DFT results

rVV10 predicts that CsCl-type RhAl has an enthalpy of formation of -1.04 eV/atom. In the lab, RhAl (Pm-3m) shows a formation enthalpy of -212.7 kJ/mol (powder, direct synthesis calorimetry). PET-OMat (a learned potential that was trained on PBE), at its own relaxed structure and not DFT's gives Pd2Si (P-62m) an average volume per atom of 14.4 Å^3/atom. In the lab, it shows a volume of 13.94 Å³/atom (diffraction). HSE06, corrected for spin-orbit coupling predicts that BaMn2Sb2 (I4/mmm) has an enthalpy of formation of -0.78 eV/atom. DFT-LDA gives Cs3As (P6_3cm) a computed Eg (direct) of 0.07 eV. r2SCAN+rVV10 predicts that B2 ScAg (Pm-3m) has a crystal cohesive energy of 3.95 eV/atom. MS2 predicts that Ba2V4Te3O18 (C2/c) has an enthalpy of formation of -2.17 eV/atom. vdW-DF3-opt2 predicts that Li(H2SeO3)(HSeO3) (Pc) has an enthalpy of formation of -1.14 eV/atom. Experimentally, Li(H2SeO3)(HSeO3) (Pc) has a formation enthalpy of -1371.7 kJ/mol (single crystal, 298.15 K, solution calorimetry). DFT (r2SCAN) gives CsCuS6 (P-1) an average volume per atom of 26.2 Å^3/atom. Experimentally, it has a volume of 25.24 Å³/atom (diffraction). B3LYP gives PbO (P4/nmm) (remark: it relaxed far from the starting structure) a unit-cell edge length a of 4.046 angstrom and a cell length c of 6.729 angstrom. Experiment gives it a = 3.98, c = 5.023 Å (α-PbO litharge, tetragonal). DFT (PBE) predicts that MoSi2-type OsAl2 has a unit-cell edge length a of 3.183 angstrom and a cell length c of 8.338 angstrom. As measured, it has a = 3.162, c = 8.302 Å. vdW-DF2 gives CaB6 (Pm-3m) an enthalpy of formation of -0.48 eV/atom. When it is measured, the formation enthalpy is -28.6 kcal/mol, or -0.177 eV/atom (298 K). G₀W₀@r2SCAN gives fluorite-type SrF2 (single point on the r2SCAN geometry) a computed E_gap of 10.98 eV. PBE0 predicts that MgBr2 (P-3m1) has a computed E_gap of 6.48 eV. In experiments on it, the band gap is 8.2 eV. vdW-DF2 predicts that Ni3Ti-type ZrPd3 has a unit-cell edge length a of 5.845 angstrom and a cell length c of 9.622 angstrom. As measured, ZrPd3 (P63/mmc) has a = 5.612, c = 9.235 Å. HSEsol predicts that Ca2MgSi2O7 (P-42_1m) (remark: of the electrons alone, at long wavelengths) has a real part of the refractive index of 1.64 and a double refraction of 0.00794. Experimentally, it has a refractive index of 1.63 (akermanite, at 589 nm, single value for birefringent crystal) and a size of the birefringence of 0.006 (åkermanite). r2SCAN0 gives orthorhombic SiSe2 (Ibam) (geometry: r2SCAN-rVV10) a computed Eg (direct) of 3.77 eV.